HSE gives calcium indate (Fd-3m) an atomic volume of 14.3 Å3/atom.
r²SCAN+D3(BJ) gives Mg2AlSi2 (Immm) (uniaxial [010] strain of -0.8%) an atomic volume of 17.5 Å3/atom.
HSE predicts that Ir2CdGa (Fm-3m) has an atomic volume of 15.2 Å3/atom.
Experiment gives C22H18N2O2S4 (P21/c) at ambient pressure a volume of 11.51 Å³/atom (298 K, diffraction). r²SCAN+D3(BJ) gives C22H18N2O2S4 (P21/c) (at 2 GPa) an atomic volume of 9.6 Å3/atom.
r²SCAN gives RhPtNiGa (F-43m) (+2.25% equibiaxial strain in (110)) an atomic volume of 13.7 Å3/atom.
HSE gives In4SeS (Amm2) an atomic volume of 26.1 Å3/atom.
MACE-MPA-0 (machine-learned potential) gives Al2GeO2 (I4/mmm) an atomic volume of 14.2 Å3/atom.
r²SCAN predicts that In3GaSb4 (I212121) has an atomic volume of 33.5 Å3/atom.
MACE-MPA-0 (machine-learned potential) gives CdHg3STe3 (Amm2) (+1% biaxial strain in the (001) plane) an atomic volume of 34.5 Å3/atom.
LDA predicts that carbon disulfide (Cmce) (4 GPa) has an atomic volume of 17.7 Å3/atom.
GGA-PBEsol predicts that BaPb3 (Pm-3m) has an atomic volume of 31.7 Å3/atom.
MS0 gives FeNiAl2 (P4/mmm) an atomic volume of 11.6 Å3/atom.
GFN1-xTB (tight binding) predicts that InB4N2As3 (R3m) has an atomic volume of 11.7 Å3/atom.
r²SCAN gives Y2IrPd3 (R-3m) (4 GPa) an atomic volume of 17.9 Å3/atom.
When Ti2N (P42/mnm) is measured, the volume is 12.37 Å³/atom (diffraction). OFR2 gives anti-rutile dititanium nitride an atomic volume of 12.2 Å3/atom.
LDA predicts that Ca2ZrPdO6 (Fm-3m) has an atomic volume of 12.1 Å3/atom.
GGA-PBEsol predicts that ditantalum silicide (I4/mcm) (uniaxial [110] strain of +1.6%) has an atomic volume of 15.9 Å3/atom.
HSE predicts that rubidium hexafluororuthenate(V) (R-3m) has an atomic volume of 17.1 Å3/atom.
GGA-PBEsol predicts that LuNiIn2 (Cmcm) has an atomic volume of 19.5 Å3/atom.
HSE gives SrPtF6 (Fm-3m) an atomic volume of 20.4 Å3/atom.
PET-OMat-S (machine-learned potential) gives CoNiCu5 (Cm) an atomic volume of 11.5 Å3/atom.
When SrZrO3 (Pnma) is measured, the volume is 13.79 Å³/atom (diffraction). PET-MAD-S 1.6 (machine-learned potential) predicts that tetragonal SZO (I4/mcm) has an atomic volume of 13.9 Å3/atom.
GGA-PBEsol gives La4ZnNi3O10 (P-1) (remark: doubtful) an atomic volume of 12.4 Å3/atom.
MACE-MPA-0 (machine-learned potential) predicts that Pb2HfNbO6 (P4/mmm) has an atomic volume of 14.1 Å3/atom.